Computed values

MACE-MPA-0 (machine-learned potential) gives Zn2CuRu (space group Pm-3m, no. 221) a Voigt–Reuss–Hill shear modulus of 41.00 GPa, an aggregate Young's modulus Y (VRH) of 111.6 GPa, a highest phonon frequency at q = 0 for the cell used in the calculation of 211.0 cm^-1, a total energy with respect to the Fm-3m-ordered phase of -4.295 meV/atom and a Poisson's ratio from the Hill-averaged bulk and shear moduli of 0.361.

LDA gives HgNi2AgSc4 (space group R-3m, no. 166) a D(E) averaged from about 0.2 eV below to about 0.2 eV above E_F of 0.763 states/eV per atom.

GGA-PBEsol predicts that Sc2FeZn4Ge2 (space group I4/mmm) (spins alternating (101) planes) has a D(E) averaged from about 0.4 eV below to about 0.4 eV above E_F of 0.504 states/eV per atom, a largest on-site spin moment of 2.042 Bohr magnetons and a ΔE relative to the FM-initialized calculation of 52.94 meV per Fe atom.

GAM predicts that Eu2H3Cl (space group P-3m1, no. 164) (+2.4% isotropic strain within the (0001) plane) has a magnetic moment of 2.33 μ_B/atom.

r²SCAN predicts that Bi2Au2NaRb3 (space group Pm, no. 6) (remark: doubtful) has a directional harmonic mean hole mass ⟨1/m_h*⟩⁻¹ of 1.478 mₑ.

r2SCAN+D3(BJ) predicts that Ta2Te3 (space group C2/m, no. 12) (-1.5% uniaxial deformation along [010]) has an atomic volume of 26.1 Å³/atom. In experiments on unstrained Ta2Te3 (C2/m), the volume is 25.83 Å³/atom (diffraction).

r²SCAN predicts that CoGaGe (space group Pnma) has a longest Co bond length in the first coordination shell of 2.670 angstrom.

HISS gives Sn2Co2Ca (space group I4/mmm, no. 139) an atomic volume of 19.5 Å³/atom.

MACE-MPA-0 (machine-learned potential) predicts that Ba3SrNb2O9 (space group P-3m1) (-1.2% uniaxial strain along [11-20]) has an atomic volume of 16.4 Å³/atom. When unstrained Ba3SrNb2O9 (P63/mmc) is measured, the volume is 16.33 Å³/atom (diffraction).

PET-OMat-S (machine-learned potential) predicts that CdFeHf2 (space group P4/mmm, no. 123) has an elastic tensor component C44 of 33.71 GPa, a Poisson's ratio from the Hill-averaged bulk and shear moduli of 0.383, a longitudinal wave velocity of the polycrystalline aggregate of 3.449 km s⁻¹, a transverse wave speed c_T in a polycrystalline solid of 1.504 km s⁻¹ and a Debye temperature from elastic constants of 191.0 K.

MACE-MPA-0 (machine-learned potential) gives Ni2LaGe2 (space group I4/mmm, no. 139) an E_f of -0.70 eV atom⁻¹.

r²SCAN predicts that TcCuF6 (space group R-3) (+1.5% biaxial strain in the (0001) plane, other dimensions held) has an energy difference ΔE with respect to the unstrained lattice of 0.416 meV/atom and a mean in-plane stress σ_∥ (positive = tensile) of 1.043 GPa.

r²SCAN predicts that MnCu2Pt2 (space group R-3m, no. 166) (remark: not the ground state) has a B_0 of 183 GPa.

GGA-PBEsol gives YLuAsSb (space group R3m, no. 160) (remark: without LO-TO splitting) a highest Γ-point phonon frequency of 188 cm^-1.

r²SCAN gives Y2MgSiO6 (space group R-3, no. 148) (remark: doubtful) a directional harmonic mean hole mass ⟨1/m_h*⟩⁻¹ of 1.973 mₑ.

HSE12s predicts that ZrTi5C4 (space group P3m1) has an atomic volume of 12.6 Å³/atom.

HSE predicts that MnPd (space group P4/mmm, no. 123) (remark: doubtful: it relaxed to a cell whose proportions differ from the given one's by over 8%) has a calculated E_gap of 0.00 eV.

r²SCAN predicts that Ti5Co4W (space group P4/mmm, no. 123) (remark: doubtful: the cells may be in different spin or electronic states, so their differences needn't come from the stated change) has a reflectivity at 589 nm of 52.36 % and a real refractive index (193 nm) of 0.845.

PET-OMAD-S (machine-learned potential) predicts that GaSbAl4N2P4 (space group Cm, no. 8) has a minimum optical phonon frequency ω_min at the Γ point (imaginary modes negative) of 76.12 cm^-1.

HSE gives Sc3Y3AsSe5 (space group Cm, no. 8) a D(E) averaged from about 0.4 eV below to about 0.4 eV above E_F of 0.386 states/eV per atom.

r2SCAN+rVV10 gives AlB2N3 (space group C2/m, no. 12) (pressurized to 1.5 GPa) an atomic volume of 9.9 Å³/atom.

RPA@r2SCAN predicts that Ti5Si (space group Cmmm, no. 65) has an E_f of -0.25 eV atom⁻¹.

r²SCAN gives Fe2Na2OSe2 (space group I4/mmm, no. 139) (+−+− spin arrangement) a D(E) averaged from about 0.4 eV below to about 0.4 eV above E_F of 0.299 states/eV per atom, a largest on-site spin moment of 3.504 Bohr magnetons and an energy difference E − E(ferromagnetic start) of -7.210 meV per Fe atom. Experimentally, Fe2Na2OSe2 (I4/mmm) has an ordered moment of 3 μB (powder, for Fe, 57Fe Mössbauer hyperfine field extrapolated to 0 K).

GGA-PBEsol gives Ag2CdMgCs2S4 (space group C222, no. 21) a median of the energy distribution of optical transitions of 5.577 eV.

MACE-MPA-0 (machine-learned potential) predicts that Os2YGe2 (space group I4/mmm, no. 139) (remark: without LO-TO splitting) has a highest Γ-point phonon frequency of 254 cm^-1.

r²SCAN gives AlCr2YO6 (space group R3, no. 146) a B_0 of 206 GPa.

r²SCAN predicts that Na2AuGaF6 (space group C2/m) (+1% biaxial strain in the (100) plane, other dimensions held) has an effective mass of electrons of 0.87 mₑ.

HSE gives Pt3Mo (space group P63/mmc, no. 194) a calculated E_gap of 0.00 eV.

LDA predicts that C5H6N2O5 (space group P-1, no. 2) (-2.4% isotropic strain within the (001) plane) has a calculated E_g (direct) of 2.600 eV.

TPSS gives NiKCs2F6 (space group Fm-3m, no. 225) a magnetic moment of 0.10 μ_B/atom.

r²SCAN predicts that Ga4InP4Sb (space group R3m, no. 160) has an E_f of -0.38 eV atom⁻¹.

GGA-PBEsol predicts that Fe4WMoTi6 (space group I4/mmm, no. 139) has a D(E) averaged from about 0.4 eV below to about 0.4 eV above E_F of 0.705 states/eV per atom.